First-principles data

When LiCrGe2O6 pyroxene is calculated with MS2, the bulk modulus is 108 GPa.
When cubic Eu (europium) (Im-3m) is calculated with BLYP, the bulk modulus is 13 GPa. In the lab, Eu (bcc, Im-3m) shows a bulk modulus of 8.3 GPa (300 K).
When hexagonal CsMnBr3 (caesium manganese bromide) (P6_3/mmc) is calculated with r²SCAN+rVV10, the bulk modulus is 19 GPa.
When wolframite-type zinc tungsten oxide is calculated with r2SCAN, the bulk modulus is 161 GPa. When it is measured, the bulk modulus is 145 GPa (wolframite).
When α-zirconium tungstate is calculated with PBE, the bulk modulus is 90 GPa. Experimentally, it has a bulk modulus of 75.5 GPa (alpha, cubic, single crystal, 300 K, pulse-echo ultrasound).
When diaoyudaoite (sodium β-alumina) is calculated with r²SCANh, the bulk modulus is 170 GPa. In the lab, it shows a bulk modulus of 150 GPa (β-Al2O3).
We ran optB88-vdW on ammonium chloride phase III and found that its bulk modulus is 28 GPa. Experiment gives NH4Cl (solid, Pm-3m) a bulk modulus of 17.8 GPa (293 K, cubic, from single-crystal elastic constants).
We ran r2SCAN on schreibersite (triiron phosphide) and found that its bulk modulus is 179 GPa. In the lab, it shows a bulk modulus of 159 GPa (tetragonal schreibersite, powder, 300 K, synchrotron X-ray diffraction in diamond anvil cell).
We ran optB88-vdW on monoclinic Ca4GdO(BO3)3 (calcium gadolinium oxoborate) (Cm) and found that its bulk modulus is 105 GPa.
We ran vdW-DF-cx on yttrium gallium garnet (YGG) and found that its bulk modulus is 168 GPa. Measurements on it find a bulk modulus of 175 GPa (garnet, single crystal, from measured elastic constants, Brillouin scattering).
When perovskite KZnF3 (Pm-3m) is calculated with PBE+D3, the bulk modulus is 74 GPa. In the lab, KZnF3 (Pm-3m) shows a bulk modulus of 77.6 GPa (from measured elastic constants).
When filled skutterudite PrRu4P12 is calculated with OFR2, the bulk modulus is 172 GPa. In experiments on it, the bulk modulus is 207 GPa (filled skutterudite).
We ran PBE0 on calcite calcium carbonate (R-3c) and found that its bulk modulus is 79 GPa. As measured, it has a bulk modulus of 74.8 GPa (calcite).
When tetragonal YNi2B2C (yttrium nickel borocarbide) (I4/mmm) is calculated with r²SCAN, Reuss's bound at 300 K, the bulk modulus is 186 GPa. In the lab, it shows a bulk modulus of 180 GPa (body-centred tetragonal borocarbide, single crystal, resonant ultrasound spectroscopy).
When tetragonal Li2B4O7 (LB4) (I4_1cd) is calculated with optB86b-vdW, the bulk modulus is 42 GPa.
When RbTiO(PO4) (Pna21) is calculated with B3LYP, the bulk modulus is 83 GPa.
When scheelite-type lithium gadolinium tetrafluoride is calculated with HSEsol, the bulk modulus is 85 GPa. When LiGdF4 (I41/a) is measured, the bulk modulus is 76 GPa (Birch-Murnaghan fit).
When rock salt lead monotelluride (Fm-3m) is calculated with SCAN, the bulk modulus is 42 GPa. Experimentally, PbTe (Fm-3m) has a bulk modulus of 40.1 GPa.
When sapphire (aluminum(III) oxide) is calculated with HSEsol, the bulk modulus is 266 GPa. Measurements on it find a bulk modulus of 253 GPa (trigonal).
When cubic Li2O (dilithium oxide) (Fm-3m) is calculated with PBEsol, Reuss's bound at 300 K, on the crystal relaxed again in that, the bulk modulus is 74 GPa. Experimentally, Li2O (Fm-3m) has a bulk modulus of 90 GPa (anti-fluorite).
When Tl3AsSe3 (R3m) is calculated with HSE06+D3, the bulk modulus is 27 GPa.
We ran rev-vdW-DF2 on bismuthinite (Bi2S3) (Pnma) and found that its bulk modulus is 37 GPa. In experiments on Bi2S3 (Pnma), the bulk modulus is 36.6 GPa.
When TiN (titanium(III) nitride) is calculated with PBE0, the bulk modulus is 316 GPa. Measurements on it find a bulk modulus of 318 GPa (rock-salt).
When hcp Mg (P63/mmc) is calculated with PBE+D3, the bulk modulus is 40 GPa. Measurements on Mg (P63/mmc) find a bulk modulus of 35.6 GPa (hcp, 298 K, annealed).